Computed values

[GW (G0W0@r2SCAN)] K5CuSb2 in R-3m, No. 166, start: r²SCAN: calculated band gap = 1.9 eV
[DD-r2SCANH with spin-orbit coupling] KLiMgTe2 in I-4m2: calculated band gap = 3.7 eV
[r2SCAN] Ag7O8 in Pm-3, No. 200: calculated band gap = 0.0 eV
[HSE06] Mg2AlSi2N5 in Cc, No. 9: calculated band gap = 5.0 eV
[r2SCAN+rVV10] K3TcNCl4 in P4/mmm: calculated band gap = 0.0 eV
[HSE06] lithium zinc nitride (LiZnN) in Pnma, No. 62: calculated band gap = 2.0 eV; vs expt.: LiZnN (F-43m): band gap 1.98 eV (photoacoustic spectroscopy)
[HSE06] chalcopyrite copper gallium sulfide: calculated band gap = 2.2 eV; vs expt.: band gap 2.47 eV (295 K, E0(A) transition)
[HSE06] Na2Al2As2O in P-6m2, No. 187: calculated band gap = 2.6 eV
[HSE06] Hf7O8N4 in P1: calculated band gap = 4.6 eV
[DD-r2SCANH with spin-orbit coupling] KSbTe2 in R-3m, No. 166: calculated band gap = 1.1 eV
[HSE06] Na6Pt3H10 in Fmmm, No. 69: calculated band gap = 1.2 eV
[G0W0 with spin-orbit coupling] RbLaSe2 in R-3m, No. 166: calculated band gap = 3.5 eV
[PBE0] K2LiInF6 in R3, No. 146: calculated band gap = 8.3 eV
[r2SCANh] HgZr2O4F2 in Imm2: calculated band gap = 4.9 eV
[HSE06] YAlCO in P63mc, No. 186: calculated band gap = 2.2 eV
[HSE06] Cs2NaTlF6 in Fm-3m, No. 225: calculated band gap = 5.7 eV
[HSE06] Ba2ZnN2 in I4/mmm: calculated band gap = 1.2 eV
[HSE06] NaCrF4 in P-421m, No. 113: calculated band gap = 5.4 eV
[PBE] cherepanovite (rhodium monoarsenide): calculated band gap = 0.0 eV; vs expt.: band gap 0 eV (B31, a metal, no gap)
[r2SCAN] Y3Fe2C3 in I4/mmm, No. 139: calculated band gap = 0.0 eV
[r2SCAN+rVV10] Fr3AlCl6 in C2/c, No. 15: calculated band gap = 5.1 eV
[HSE06] PtBS in P21/c, No. 14: calculated band gap = 1.0 eV
[r2SCAN] Ba2CeO4 in Pbam, No. 55: calculated band gap = 2.6 eV
[r2SCAN+rVV10] Fe2Te in Cmcm, No. 63: calculated band gap = 0.0 eV
[HSE06] scheelite thorium germanate: calculated band gap = 6.1 eV
[HSE06] scheelite yttrium phosphate: calculated band gap = 7.3 eV; vs expt.: YPO4 (I41/amd): optical gap 8.55 eV (powder, 7 K, exciton peak in VUV luminescence excitation spectrum)
[rev-vdW-DF2] SiI2 in P-3m1: calculated band gap = 1.5 eV
[GW (G0W0@r2SCAN)] lithium magnesium nitride (LiMgN) in P42/mmc, No. 131, start: r²SCAN: calculated band gap = 4.2 eV; vs expt.: LiMgN (alloy, Fm-3m): band gap 3.3 eV
[HSE06] Li8Bi2O7 in C2/m: calculated band gap = 4.0 eV
[r2SCAN+U] Na2Fe2MoO5 in C2/m, No. 12: calculated band gap = 1.7 eV
[HSE06] RuTeSe in Pmn21: calculated band gap = 1.3 eV
[HSE06] BiIrSe in Pca21, No. 29: calculated band gap = 1.1 eV